Simulation summary

rhombohedral K2Sn(OH)6 (#155) by r²SCAN+rVV10 -> volume 10.6 Å³/atom; vs experiment: K2Sn(OH)6 (R-3): volume 10.55 Å³/atom (diffraction)
orthorhombic potassium indium iodide (KInI4) (#23) by DFT-r2SCAN -> volume 48.9 Å³/atom
orthorhombic cadmium nickel platinum oxide (CdNiPt2O6) (#65) by DFT-r2SCAN -> volume 11.2 Å³/atom
cubic Eu2CdPb intermetallic (#225) by DFT-r2SCAN -> volume 30.9 Å³/atom
orthorhombic barium calcium arsenide (Ba2CaAs2) (#72) by DFT-PBE -> volume 36.1 Å³/atom
orthorhombic Li3Rh2 intermetallic (#62) by r²SCAN+rVV10 -> volume 16.5 Å³/atom
trigonal radium nickel oxide (Ra3Ni3O8) (#164) by r²SCAN+U -> volume 15.5 Å³/atom
Cs2HfO3 (Cmcm) by r²SCANh -> volume 21.4 Å³/atom
tetragonal Y2Zn2In intermetallic (#127) by DFT-r2SCAN -> volume 22.7 Å³/atom
rhombohedral Na3(CO3)F (#155) by DFT-r2SCAN -> volume 11.7 Å³/atom
cubic Rb2GeCl6 (#225) by r²SCAN+rVV10 -> volume 26.3 Å³/atom
BiCl3 (Cmcm) by r²SCAN+D4 -> volume 25.4 Å³/atom; vs experiment: BiCl3 (Pna21): volume 27.58 Å³/atom (diffraction)